DFT results

Lu4O5I2 [P-4m2] was studied in r2SCAN, where its net moment equals 0.00 μB/atom.
Within r2SCAN, Rb2LiYSb2 [P-4m2] is found to have a theoretical band gap of 1.75 eV.
Within r2SCANh, pyrochlore Y2Ti2O7 [Fd-3m] is found to have a theoretical least direct gap of 4.22 eV, a theoretical band gap with spin-orbit coupling of 4.21 eV, a density of 5.01 g/cm³ and an energy above competing phases of 5 meV/atom. In experiments on Y2Ti2O7 (Fd-3m), the density is 5.03 g/cm³ (pyrochlore, directly measured density).
Cs5KS2 [I4/mcm] was studied in PBE, where its volume equals 65.1 Å³/atom.
ReO3Cl [P21/c] was studied in r2SCAN+rVV10, where its volume equals 17.8 Å³/atom.
Sr2Pb [Pnma] was studied in r2SCAN, where its net moment equals 0.00 μB/atom.
Eu2Cr5O10 [P-1] was studied in r2SCAN+U, where its energy of formation equals -2.64 eV/atom.
Na2Co5I12 [P2/m] was studied in r2SCAN+U, where its volume equals 34.6 Å³/atom.
Ba2Mn3Sb2Te2 [P-4m2] was studied in r2SCAN, where its volume equals 31.1 Å³/atom.
NbF2 [P42/mnm] was studied in r2SCAN, where its net moment equals 1.00 μB/atom.
Within r2SCAN, CsTl2CrTe3 [Pm] (remark: the magnetic order is undecided) is found to have a net moment of 0.43 μB/atom.
Within r2SCAN, Ni2Ge [P63/mmc] is found to have a bulk modulus of 198 GPa.
Li3Y2P3 [R-3m] was studied in HSE06, where its theoretical band gap equals 0.25 eV.
Within r2SCAN+U+rVV10, CaMn2O4 [Ama2] is found to have a volume of 10.7 Å³/atom. As measured, CaMn2O4 (Pbcm) has a volume of 10.64 Å³/atom (2 K, diffraction).
Within r2SCAN, Gd6InSn [Fm-3m] is found to have a density of 8.41 g/cm³, an energy above competing phases of -6 meV/atom, a cohesive energy of 4.19 eV/atom and a states at Fermi level of 0.59 per eV per atom.
Within r2SCAN, Fe5Al4 [I4/mmm] (no spin) is found to have an energy of formation of 0.25 eV/atom.